Formula & Space group & Case & measured & Functional & Remark & Result \\
\hline
C14 Os$_{2}$Y & - & - & - & LDA & - & density of states within about 0.4 eV of the Fermi level 0.940 states/eV per atom \\
SnHgAg$_{2}$Se$_{4}$ & Pmn2$_{1}$, orthorhombic & +3% [010] uniaxial strain, lateral dimensions fixed & - & vdW-DF2 & - & calculated band gap 0.00 eV \\
GaIn$_{3}$Te$_{4}$ & - & two-dimensional (2D) nanosheet, uniaxially strained by -1.5% along a shortest lattice vector & - & HSE06@PBE & - & electron affinity 3.69 eV \\
CrW$_{2}$TiN$_{2}$ & P4mm, tetragonal & - & - & PBEsol & - & formation energy -0.77 eV per atom \\
OsCoBa$_{2}$O$_{6}$ & Fm$\bar{3}$m, cubic & - & - & SevenNet-0 (machine-learned potential) & without LO-TO splitting & highest zone-center phonon frequency 604 cm⁻¹ \\
Rb3O4F & I4/mmm & - & - & SevenNet-0 (machine-learned potential) & - & shear modulus (Hill average) 10.19 GPa; Young's modulus (Hill average) 26.03 GPa; elastic constant C11 35.02 GPa; elastic constant C12 15.65 GPa; elastic constant C13 8.31 GPa; elastic constant C33 40.28 GPa \\
Cu$_{3}$Ba$_{2}$ & R$\bar{3}$m, rhombohedral & - & - & r2SCAN & - & density of states within about 0.2 eV of the Fermi level 0.509 states/eV per atom \\
MgPbSe$_{2}$ & P4/mmm, tetragonal & - & - & optB88-vdW & - & density of states within about 0.2 eV of the Fermi level 0.331 states/eV per atom \\
CSi$_{4}$ & I4$_{1}$/amd, tetragonal & - & - & HSE06 & - & density of states within about 0.2 eV of the Fermi level 0.040 states/eV per atom \\
GaRuMg$_{2}$ & P6$_{3}$/mmc, hexagonal & - & - & TM & - & volume 17.2 Å³ per atom \\
Mn$_{2}$Co$_{2}$SrO$_{8}$ & R$\bar{3}$, rhombohedral & - & - & PBE+U & - & formation energy -1.71 eV per atom \\
HfSi$_{5}$C$_{3}$Ge$_{3}$ & P3m1, trigonal & - & - & r2SCAN & doubtful & density of states within about 0.4 eV of the Fermi level 0.278 states/eV per atom \\
L10 FePt & P4/mmm & at 2 GPa & FePt (P4/mmm) at ambient pressure: net moment = 1.7 μB/atom & r2SCAN & - & net magnetic moment 1.80 μB per atom \\
AlB2-type chromium diboride & P6/mmm, hexagonal & (0001) in-plane biaxial strain of +1% & unstrained CrB2 (hexagonal C32 (AlB2-type), P6/mmm): ordered moment = 0.5 μB (single crystal, for Cr, neutron scattering) & PBEsol & - & density of states within about 0.2 eV of the Fermi level 0.858 states/eV per atom; mean Fermi velocity 2.745 10⁵ m/s; spin polarisation near the Fermi level 50.88 %; largest spin moment on one atom 0.422 μB; energy relative to the unstrained cell 1.013 meV/atom; mean in-plane stress, positive in tension 3.050 GPa \\
gallium vanadate & P2/c, monoclinic & - & - & HSE06 & - & onset of strong absorption (10 per μm) 3.301 eV; reflectance at 589 nm 21.26 %; refractive index at 589 nm 2.711; extinction coefficient at 589 nm 0.000; refractive index at 193 nm 2.141; extinction coefficient at 193 nm 1.279 \\
rhombohedral UGd$_{6}$O$_{12}$ & - & - & - & PBEsol & - & largest spin moment on one atom 6.764 μB \\
Ga$_{5}$Ir$_{2}$Ba & Immm, orthorhombic & in the unit cell of BaNi$_{2}$Ga$_{5}$ & - & HSE06 & - & calculated band gap 0.00 eV \\
Ga4PAsSb2 & Amm2 & at 0.5 GPa & - & r2SCAN+rVV10 & - & onset of strong absorption (10 per μm) 1.779 eV; reflectance at 589 nm 38.96 %; refractive index at 589 nm 4.139; extinction coefficient at 589 nm 0.844; refractive index at 193 nm 1.119; extinction coefficient at 193 nm 2.552 \\
FePtNiCu & I-4m2 & - & - & MACE-MPA-0 (machine-learned potential) & - & lowest optical phonon at the zone centre (negative if imaginary) 141.7 cm⁻¹ \\
La4SnAsTe2 & P2/m & - & - & r2SCAN & - & volume 33.8 Å³ per atom \\
ScTi2VO6 & R3 & - & - & r2SCAN & - & density of states within about 0.2 eV of the Fermi level 0.405 states/eV per atom; spin polarisation near the Fermi level 88.39 %; largest spin moment on one atom 2.336 μB \\
SnCdS2 & P-3m1 & - & - & PET-OMat-S (machine-learned potential) & without LO-TO splitting & highest zone-center phonon frequency 219 cm⁻¹ \\
Mg$_{3}$Ti$_{5}$ & Cmmm, orthorhombic & - & - & HSE06 & - & volume 18.4 Å³ per atom \\
CuPd$_{8}$ & I4/mmm, tetragonal & - & - & vdW-DF3-opt1 & - & density of states within about 0.2 eV of the Fermi level 1.640 states/eV per atom \\